Benchmark for alumotantite (AlTaO4)

Volume. Calculations give 10.01 Å³/atom with DFT (r2SCAN), 10.04 Å³/atom with WC, 10.29 Å³/atom with DFT (PBE), 9.94 Å³/atom with r2SCANh, 10.29 Å³/atom with PET-OMat-S (machine-learned potential), 10.04 Å³/atom with DFT (PBEsol), 10.17 Å³/atom with MACE-MPA-0+D3(BJ) (machine-learned potential), 9.97 Å³/atom with hybrid DFT (HSE06), 10.33 Å³/atom with MACE-MPA-0 (machine-learned potential), 9.95 Å³/atom with r2SCAN+rVV10, 10.02 Å³/atom with PET-MAD-S 1.6 (machine-learned potential), 10.13 Å³/atom with SevenNet-0+D3(BJ) (machine-learned potential) and 10.28 Å³/atom with SevenNet-0 (machine-learned potential). Experiment gives 10.06 Å³/atom (diffraction).

Density. Calculations give 7.56 g/cm³ with r2SCAN+rVV10, 7.313 g/cm³ with DFT (PBE), 7.52 g/cm³ with DFT (r2SCAN), 7.495 g/cm³ with DFT (PBEsol), 7.57 g/cm³ with r2SCANh and 7.55 g/cm³ with hybrid DFT (HSE06). In the lab it is 7.47 g/cm³ (alumotantite).